First-principles data

Task: estimate the r2SCAN+rVV10 result for Ge₈SiC₇ (#156) (at 2 GPa).
Answer: lattice parameter along the a axis 2.903 Å, unit-cell parameter c 28.98 Å, mass density 5.442 g/cm3 and average nearest-neighbor distance 1.886 Å

Q: What does DFT-r2SCAN give for SnTiO3 (I4/m)?
A: The directionally averaged hole effective mass (harmonic mean) is 0.782 mₑ.

Task: estimate the DFT-PBEsol result for VIn₃O₆ (#146) (collinear AFM, moments changing sign from one (0001) plane to the next).
Answer: mass density 6.785 g/cm3 and average nearest-neighbor distance 2.046 Å

Task: estimate the r2SCAN+SOC result for MgHfPtZn (P42/mmc) (remark: doubtful: it includes the strain energy of another functional's geometry).
Answer: relative energy E_rel (reference: F4̄3m ordering) 38.03 meV/atom

Task: estimate the DFT-r2SCAN result for Co₈Ru (#139).
Answer: mass density 9.337 g/cm3, average nearest-neighbor distance 2.460 Å, lattice parameter along the a axis 7.551 Å, unit-cell parameter c 3.571 Å and Ru-site bond length averaged over the 12 nearest neighbours 2.555 Å

Q: What does DFT (LDA) give for sudovikovite (PtSe₂) (remark: doubtful: it relaxed to a cell whose proportions differ from the given one's by over 8%)?
A: The volume is 19.2 Å^3/atom.
Measurements on PtSe2 (P-3m1) find a volume of 20.18 Å³/atom (diffraction).

Q: What does GLLB-SC give for Pb₂CaB₂Se₆ (#12)?
A: The electron effective mass is 0.35 mₑ.

Q: What does r2SCAN+D3(BJ) give for C₂₈H₁₆N₂ (#15) (at 4.5 GPa) (remark: doubtful: the cell isn't fully relaxed; without LO-TO splitting)?
A: The highest-frequency Γ mode without LO–TO splitting is 3279 cm⁻¹.